Task: estimate the WC result for Co₄IrTi in F4̄3m.
Answer: net magnetic moment 1.0 μB/atom

Task: estimate the PBEsol+D3(BJ) result for InGeS3 in C2/m (remark: doubtful: it includes the strain energy of another functional's geometry).
Answer: formation energy -0.5 eV/atom

Task: estimate the PBEsol result for powellite (calcium molybdenum oxide) ((001) plane strained biaxially by -1%).
Answer: volume 13 Å³/atom
In the lab, unstrained CaMoO4 (I41/a) shows a volume of 12.98 Å³/atom (diffraction).

Task: estimate the HSE06 result for Pb₄CoRu₃La₂ in P4̄m2.
Answer: volume 23 Å³/atom

Task: estimate the HSE06 result for In₅CoLa in P4/mmm (sheared by +2.25% between the [100] and [001] axes).
Answer: density of states within about 0.2 eV of the Fermi level 0.300 states/eV per atom

Task: estimate the PBEsol result for MnFe₂ in C2/m (+1.5% [010] uniaxial strain).
Answer: calculated band gap 0.0 eV

Task: estimate the r2SCAN result for B₇N₄P₃ in I4̄m2 (+2% [100] uniaxial strain).
Answer: mean electron effective mass 0.36 m_e

Task: estimate the PET-OMat-S (machine-learned potential) result for Pd₂SnSeS₂ in C2/m.
Answer: volume 21 Å³/atom

Task: estimate the PBEsol result for HgBi2O4 in C2/m.
Answer: hole mass (harmonic mean over directions) 1.322 m_e

Task: estimate the r2SCAN result for AuPd₃Ta₄ in Pm.
Answer: formation energy -0.1 eV/atom

Task: estimate the SevenNet-l3i5 (machine-learned potential) result for Y2RuPt3Si4 in P-4m2.
Answer: lowest optical phonon at the zone centre (negative if imaginary) 58.83 cm⁻¹

Q: What does SCAN give for Ta₃HfC₂ in C2/m?
A: The density of states within about 0.4 eV of the Fermi level is 0.466 states/eV per atom.

Q: What does Stillinger-Weber (force field) give for Hg₃Zn₃Se₅Te in P3m1?
A: The volume is 26 Å³/atom.

Q: What does PET-OMAD-S (machine-learned potential) give for HfZrN2 in C2/m?
A: The shear modulus (Hill average) is 143.9 GPa, the Young's modulus (Hill average) is 363.2 GPa, the Poisson's ratio (Hill average) is 0.262, the longitudinal speed of sound in a polycrystal is 6.464 km/s, the transverse speed of sound in a polycrystal is 3.672 km/s and the elastic Debye temperature is 537.2 K.

Q: What does r2SCAN+SOC give for CrNaSe₂ in P3̄m1?
A: The net magnetic moment is 0.8 μB/atom.
When CrNaSe2 (R-3m) is measured, the saturation moment per atom is 0.75 μB (single crystal, in a saturating field, 2 K, SQUID magnetometry).

Q: What does optPBE-vdW give for TiMoAl6 in Cmme (at 8 GPa)?
A: The density of states within about 0.4 eV of the Fermi level is 0.285 states/eV per atom.

Task: estimate the BEEF-vdW result for Ba3Ga4Ge2 in C2/m (-1.5% biaxial strain in the (001) plane).
Answer: density of states within about 0.2 eV of the Fermi level 0.445 states/eV per atom

Task: estimate the LDA result for Cd₂CaP₂ in P3̄m1 ((0001) plane strained biaxially by -2%).
Answer: energy relative to the unstrained cell 8.879 meV/atom and mean in-plane stress, positive in tension -3.468 GPa

Task: estimate the DD-RSH-CAM result for BiCsS₂ in R3m (lattice fixed to that of RbBiS₂).
Answer: calculated smallest direct gap 2.241 eV
In the lab, unstrained BiCsS2 (β, CsSbS2 type, P21/c) shows a band gap of 1.43 eV.

Q: What does PBEsol give for CuUCsSe₃ in Cmcm?
A: The density of states within about 0.4 eV of the Fermi level is 1.004 states/eV per atom, the spin polarisation near the Fermi level is 98.32 % and the largest spin moment on one atom is 1.877 μB.

Task: estimate the PET-MAD-S 1.6 (machine-learned potential) result for CaLaGeSn in Amm2.
Answer: formation energy -0.8 eV/atom

Q: What does HSE06 give for SnAl₂PbO₆ in Amm2?
A: The onset of strong absorption (10 per μm) is 3.893 eV, the reflectance at 589 nm is 13.32 %, the refractive index at 589 nm is 2.150, the extinction coefficient at 589 nm is 0.000, the refractive index at 193 nm is 2.373 and the extinction coefficient at 193 nm is 0.832.

Q: What does PBEsol give for Pt₄Co₂FeMn in Pmm2?
A: The density is 15.77 g/cm³, the mean distance to the nearest neighbour is 2.582 Å, the lattice constant a is 3.768 Å, the lattice constant b is 3.785 Å, the lattice constant c is 7.448 Å and the mean distance from the Pt site to its 12 nearest neighbours is 2.679 Å.

Q: What does PBEsol give for hexasodium disilicate (Na₆Si₂O₇) in P2/c?
A: The formation energy is -2.2 eV/atom.
As measured, Na6Si2O7 (phase not stated) has a formation enthalpy of -3583 kJ/mol (298 K).